formula, symmetry, system, experiment, method, remark, result
lawsonite (CaAl₂Si₂O₇(OH)₂·H₂O), "Cmcm, #63", -, "formation enthalpy = -4879.1 kJ/mol for CaAl2Si2O7(OH)2(H2O) (lawsonite, single crystal)", r²SCAN, -, formation enthalpy -2.6 eV atom⁻¹
tetragonal CuAlTe₂, "I4̄2d, #122", -, "band gap = 2.06 eV (chalcopyrite, 300 K)", r²SCAN0, -, calculated energy band gap 3.2 eV
AuCl3, P21/c, -, "a = 6.57, b = 11.04, c = 6.44 Å (X-ray cell quoted from Acta Cryst. 11, on the paper's own axes)", MS2, -, lattice parameter a 6.860 Å; b lattice parameter 11.350 Å; c lattice constant 6.675 Å; crystallographic angle β 114.35 degrees
orthorhombic BaMnF₄, "Cmc2₁, #36", -, -, HSE06, -, calculated energy band gap 5.2 eV
Mn7SiO12, I41/acd, -, -, r²SCAN, -, effective isotropic shear modulus μ 70.1 GPa; Young's modulus of a randomly oriented polycrystal 187 GPa; aggregate Poisson's ratio 0.334; second-order elastic constant C11 279 GPa; second-order elastic constant C12 134 GPa; second-order elastic constant C13 140 GPa
tetragonal BaO₂, "I4/mmm, #139", -, -, B3LYP, -, electronic dielectric constant 3.13
chalcopyrite AgGaS₂, -, -, volume = 21.15 Å³/atom (diffraction), rVV10, -, mean atomic volume 22 Å³ per atom
KI, Fm-3m, -, "static permittivity = 4.79 (NaCl structure, 75 K)", r²SCAN+rVV10, -, εs 5
BaSm2CuO5, Pnma, -, -, PBE0, in its own antiferromagnetic order; 4f moments left out, net spin moment 0.0 μ_B/atom
CePt, Cmcm, -, -, AM05, -, net spin moment 0.2 μ_B/atom
orthorhombic CrSb₂, "Pnnm, #58", -, -, PBE+D3, D3 may have made this false, formation enthalpy -0.1 eV atom⁻¹
sphalerite (ZnS), -, -, bulk modulus = 75 GPa (zincblende), r²SCAN+rVV10, -, B0 81 GPa
orthorhombic Ba₂BiFeS₅, "Pnma, #62", -, -, AM05, in its own antiferromagnetic order, net spin moment 0.0 μ_B/atom
Ca4LaO(BO3)3, Cm, -, -, revPBE+D3, -, formation enthalpy -3.0 eV atom⁻¹
corundum-type Mg₄Ta₂O₉, "P3̄c1, #165", -, -, "PBEsol, harmonic, on the crystal relaxed again in that", -, frequency of the highest optical mode at Γ with LO–TO splitting 801 cm^-1
CuInTe2, I-42d, -, formation enthalpy = -107.1 kJ/mol, HSE06+D3, -, formation enthalpy -0.3 eV atom⁻¹
Li2In2GeSe6, Cc, on the r2SCAN+rVV10 structure, band gap = 2.3 eV, QSGW with the vertex, -, calculated direct band gap 2.93 eV
α-Fe2O3, R-3c, -, formation enthalpy = -822 kJ/mol (hematite), revPBE+D3, -, formation enthalpy -1.2 eV atom⁻¹
kagome metal CsTi₃Bi₅, -, -, -, r²SCAN+rVV10, -, effective isotropic shear modulus μ 17.6 GPa; Young's modulus of a randomly oriented polycrystal 44.5 GPa; aggregate Poisson's ratio 0.267; second-order elastic constant C11 89.5 GPa; second-order elastic constant C12 38.8 GPa; second-order elastic constant C13 15.4 GPa
monoclinic BaTe₄O₉, "C2/c, #15", -, -, RPBE, -, calculated energy band gap 3.0 eV
hexagonal Ti₅Ge₃, "P6₃/mcm, #193", -, "a = 7.552, c = 5.234 Å (Mn5Si3 type (D8_8), X-ray diffraction)", HSEsol, -, lattice parameter a 7.458 Å; c lattice constant 5.129 Å
rock-salt SrTe, Fm-3m, -, -, LDA, -, mean atomic volume 35 Å³ per atom
Heusler Fe₂VSn, -, -, -, vdW-DF3-opt2, -, spin moment of iron 1.32 μB; spin moment of vanadium 0.00 μB
spinel Co₃S₄, -, -, "a = 9.42 Å (H1_1 (spinel type), diffraction)", vdW-DF3-opt2, -, lattice parameter a 9.241 Å
trigonal Cs₃Bi₂Br₉, "P3̄m1, #164", -, "a = 7.967, c = 9.842 Å (layered vacancy-ordered perovskite, 300 K, powder XRD)", r²SCAN+rVV10, -, lattice parameter a 7.896 Å; c lattice constant 9.798 Å
B2 TiRu, Pm-3m, -, volume = 14.47 Å³/atom (diffraction), revPBE, -, mean atomic volume 15 Å³ per atom
Ag2VI3O11, Pbca, -, -, PBEsol, -, mean atomic volume 14 Å³ per atom
Pt, Fm-3m, -, "a = 3.9 Å (fcc, foil, EXAFS)", PBE0, -, lattice parameter a 3.936 Å
CrB-type NbB, Cmcm, -, -, HSE06, -, formation enthalpy -0.9 eV atom⁻¹
orthorhombic SrPbO3, Pnma, on the r2SCAN structure, band gap = 1.76 eV (optical), "r²SCAN with independent particles and HSE06's gap, where absorption reaches 1 per μm", -, calculated optical bandgap 1.85 eV
monoclinic CuNb₃O₈, "P2₁/c, #14", -, volume = 11.67 Å³/atom (diffraction), r²SCAN0, -, mean atomic volume 12 Å³ per atom
SrGa2O4, P21/c, -, -, HSE06+D3, -, formation enthalpy -2.4 eV atom⁻¹